First-principles data

Within TASK, 4H-S2Sn (-3.6% uniaxial strain along [11-20]) is found to have a computed smallest valence-to-conduction band gap at the same k-point of 2.392 eV. In the lab, unstrained S2Sn (CdI2 type, P-3m1) shows a smallest direct gap of 2.88 eV (single crystal, forbidden direct transitions, optical absorption).

Within MACE-MPA-0 (machine-learned potential), Cu2Sc (P6/mmm) is found to have an average volume per atom of 16 Å^3/atom.

Within r²SCAN, Si5C4Ge (Cm) is found to have a density of states within about 0.2 eV of the Fermi energy of 0.087 states/eV per atom.

Within GGA-PBEsol, MgNi3Sc4 (Im-3m) is found to have a density of states within about 0.4 eV of the Fermi energy of 0.704 states/eV per atom, a Hill shear modulus of 49.99 GPa, a Hill Young's modulus EH of 127.7 GPa, a largest normal-mode wavenumber at the simulation cell's Brillouin-zone center of 387.4 cm^-1, an energy of mixing ΔE_mix (reference states: MgSc and NiSc, both in space group Pm-3m) of 100.2 meV per atom and a Poisson's ratio νH in the Hill approximation of 0.277.

Within r2SCAN+SOC, TaNb2 (P4/mmm) is found to have an average volume per atom of 18 Å^3/atom.

Sc4Se5Te (C2) was studied in AM05, where its formation enthalpy equals -1.6 eV/atom.

Within r²SCAN, CuPt5 (P4/mmm) (on the lattice of Au5Cu) is found to have a room-temperature resistivity of 30 micro-ohm cm.

Be2Br6CsK (Cm) was studied in LDA (remark: doubtful: it relaxed to a cell whose proportions differ from the given one's by over 8%), where its average volume per atom equals 28 Å^3/atom.

BaPdGe3 (I4mm) (-3% uniaxial strain along [110]) was studied in HSE, where its average volume per atom equals 21 Å^3/atom.

LaSF (P63/mmc) was studied in r²SCAN, where its lowest optical-branch frequency at the BZ center (negative for an imaginary mode) equals 84.27 cm^-1, its directionally averaged lattice thermal conductivity κL at 300 K equals 4.465 W m⁻¹ K⁻¹, its phonon thermal conductivity perpendicular to the c-axis at 300 K equals 4.856 W m⁻¹ K⁻¹, its lattice contribution to the c-axis thermal conductivity at 300 K equals 3.683 W m⁻¹ K⁻¹ and its directionally averaged lattice thermal conductivity at 300 K without isotope scattering equals 4.470 W m⁻¹ K⁻¹.

rock-salt BaO (Fm-3m) (+3% shear strain between [001] and [110]) was studied in GGA-PBEsol, where its lowest optical-branch frequency at the BZ center (negative for an imaginary mode) equals 77.06 cm^-1.

Within r²SCAN, Ir3RuSc6Tl2 (I4mm) is found to have a formation enthalpy of -0.8 eV/atom.

Within SevenNet-l3i5 (machine-learned potential), GaSi5 (P-6m2) is found to have a formation enthalpy of 0.4 eV/atom.

Within r²SCAN, AlCuS2 (P63/mmc) (+1.2% uniaxial strain along [11-20]) is found to have an average volume per atom of 19 Å^3/atom. In experiments on unstrained AlCuS2 (I-42d), the volume is 18.57 Å³/atom (diffraction).

WC-type NW was studied in PET-OMat-S (machine-learned potential) (remark: without LO-TO splitting), where its highest optical phonon frequency at Γ equals 389 cm^-1.

Within GGA-PBEsol, Ba2InNi2 (R-3m) (at 4 GPa) is found to have an a-axis lattice constant of 4.294 Å, a length of lattice vector c of 25.52 Å, a theoretical density of 6.197 g/cm³, an avg. NN distance rNN of 2.680 Å, a smallest first-neighbour distance of nickel of 2.521 Å and a longest Ni bond length in the first coordination shell of 2.919 Å.